DFT results

| Compound | Space group | System | Theory | Remark | Result | measured |
|---|---|---|---|---|---|---|
| Mo3S7SeTi | Pm | neutral S-on-Mo antisite defect (next to 5 S and 1 Se), 24-atom host supercell | HSE06+D3(BJ) | - | electronic DOS in a window of about ±0.4 eV centered on the Fermi energy 0.232 states/eV per atom | - |
| N2OTi6(10-10) surface | P-31m | d_slab = 4.5 Å | r²SCAN+D3(BJ)-ATM | - | work function φ 3.31 eV | - |
| Y4PtSe2S | P2/m | Hf substituting for Y (next to 2 Pt, 1 S and 3 Se), 1 in 16 | r2SCAN meta-GGA | - | cell length a 7.068 Å; b-axis length 3.960 Å; c 7.112 Å; average of the 6 shortest interatomic distances from the doping site 2.783 Å; volume change per atom -0.909 % | - |
| CdPb5S3Se3 | Pmm2 | neutral interstitial Li atom, relative to the pure elements, supercell of 24 atoms | r2SCAN meta-GGA | - | defect formation enthalpy ΔHf -0.14 eV | - |
| S3SeTaW | - | N on the S site (site 1 of 3) in a sheet, 1/18 substitution | HSE06 hybrid DFT | - | electronic DOS in a window of about ±0.4 eV centered on the Fermi energy 0.320 states/eV per atom | - |
| LaAu2Zn2 | I4/mmm | (100) surface, 6.1 Å film | DFT (PBEsol) | - | electronic DOS in a window of about ±0.2 eV centered on the Fermi energy 0.620 states/eV per atom | - |
| CaPdGa2Si | C2 | - | PET-OMat-S (machine-learned potential) | - | Hill-averaged shear modulus GH 30.10 GPa; VRH Young's modulus 79.46 GPa; Poisson's ratio (Voigt–Reuss–Hill average) 0.320; polycrystalline longitudinal sound velocity 4.519 km/s; transverse elastic wave velocity in the polycrystal 2.326 km/s; ΘD (elastic) 291.9 K | - |
| Ca3Ga3HfIr3Ti2 | Imm2 | - | HSE06 hybrid DFT | - | V/N 16.9 Å3/atom | - |
| A15 Nb3Sn | - | Ge on the Sn site, 1/8 substitution | DFT (PBEsol) | - | substitution energy -0.47 eV | - |
| Cl3CsK2(010) surface | Immm | d_slab = 6.6 Å | HSE06 hybrid DFT | - | conduction band minimum below the vacuum level 0.93 eV | - |
| CdHg3Zn2S6 | P3m1 | neutral S-on-Hg antisite (site 3 of 3), 36-atom cell | DD-PBE0 | - | computed max. energy gap near EF 1.085 eV; computed gap between the highest occupied and lowest unoccupied levels 1.085 eV | - |
| Mo3SeTe7V | P3m1 | I on the Te site (site 6 of 7), 1/21 substitution | rVV10 | - | cell spin magnetic moment 1.95 μB; highest spin moment of any atom 0.672 μB | - |
| Ni2P3Ti4(010) surface | Amm2 | d_slab = 21.4 Å | HSE06 hybrid DFT | doubtful: the smearing may have much effect on the result | work function φ 3.57 eV | - |
| ordered Sn0.1Si0.4Ge0.5 | R3m | - | r2SCAN meta-GGA | - | electronic DOS in a window of about ±0.4 eV centered on the Fermi energy 0.054 states/eV per atom | - |
| AlMn5Nb4(110) surface | P4/mmm | d_slab = 8.6 Å | BEEF-vdW | - | work function φ 4.62 eV | - |
| B2CoFeLa | I-4m2 | neutral B vacancy, relative to the pure elements, supercell of 25 atoms | r²SCAN+rVV10 | - | defect formation enthalpy ΔHf 2.45 eV | - |
| rock-salt InAs | Fm-3m | Hf substituting for In, 1 in 16 | DFT (PBEsol) | - | electronic DOS in a window of about ±0.4 eV centered on the Fermi energy 0.505 states/eV per atom | - |
| Zn2SiO4-V | Imma | - | PBEsol+D3(BJ) | doubtful: it includes the strain energy of another functional's geometry | formation energy per atom -2.09 eV/atom | Zn2SiO4 (R-3): formation enthalpy -1643 kJ/mol (298 K, Kubaschewski's thermochemical tables) |
| As2CuY | C2/m | Al on the As site (4-fold site), 1/16 substitution | r2SCAN meta-GGA | doubtful: the cells may differ in a second way, such as a distortion that only some of them made, so their differences needn't come from the stated change | substitution energy 2.21 eV | - |
| Ir3MgNb2(110) surface | P4/mmm | d_slab = 8.3 Å | HSE06 hybrid DFT | doubtful | electronic DOS in a window of about ±0.2 eV centered on the Fermi energy 0.416 states/eV per atom | - |
| Ge10SiC | Cm | - | AM05 | - | electronic DOS in a window of about ±0.4 eV centered on the Fermi energy 0.089 states/eV per atom | - |
| W4Mo4Cr | Fmmm | (010) surface, 18.7 Å film | SG4 | - | work function φ 4.27 eV | - |
| C2Nb4SnZn | P-6m2 | neutral Sn-on-Nb antisite defect (site 1 of 2), 32-atom host supercell | PBEsol+DMFT | - | maximum PM-phase persistent d-shell moment 0.106 μB; maximum equal-time d-shell moment 1.719 μB | - |
| NiBi2O6 | P42/mnm | (001) surface, 9.8 Å film | DFT (PBEsol) | - | electronic DOS in a window of about ±0.2 eV centered on the Fermi energy 0.458 states/eV per atom; spin polarisation in the vicinity of the Fermi level -38.22 %; highest spin moment of any atom 0.131 μB | - |
| Pd2Ni2Zn3 | R-3m | (001) surface, 12.0 Å film | DFT (PBEsol) | - | specific surface energy 1.90 J/m2 | - |
| FeGa4Rh5(110) surface | P4/mmm | d_slab = 6.3 Å | SevenNet-0 (machine-learned potential) | - | specific surface energy 1.44 J/m2 | - |
| ordered Mg0.4Cd0.2Zn0.4Se | I-4m2 | - | PET-OMat-S (machine-learned potential) | - | Hill-averaged shear modulus GH 19.14 GPa; VRH Young's modulus 50.69 GPa; elastic stiffness c11 79.50 GPa; elastic stiffness c12 24.04 GPa; elastic stiffness c13 40.06 GPa; elastic stiffness c33 65.69 GPa | - |
| CsLi2BiBr6 | R-3 | - | r²SCAN+rVV10 | - | directional harmonic mean hole mass ⟨1/mh*⟩⁻¹ 2.163 mₑ | - |
| Fe4NiPt3(110) surface | P4/mmm | d_slab = 3.8 Å | DFT-LDA | - | total magnetic moment per atom 1.77 Bohr magnetons per atom | - |
| In2Ga3P3S3 | Pm | neutral Ga vacancy (next to 3 P and 1 S), 33-atom cell | BEEF-vdW | - | computed gap between the highest occupied and lowest unoccupied levels 0.000 eV | - |
| Cr5Re | P-1 | - | DFT (PBEsol) | - | compression modulus 300 GPa | - |
| Te8VZr3 | R-3m | sheet, 1 layer thick | DFT-LDA | - | electronic DOS in a window of about ±0.2 eV centered on the Fermi energy 0.512 states/eV per atom; spin polarisation in the vicinity of the Fermi level 58.85 %; highest spin moment of any atom 1.715 μB | - |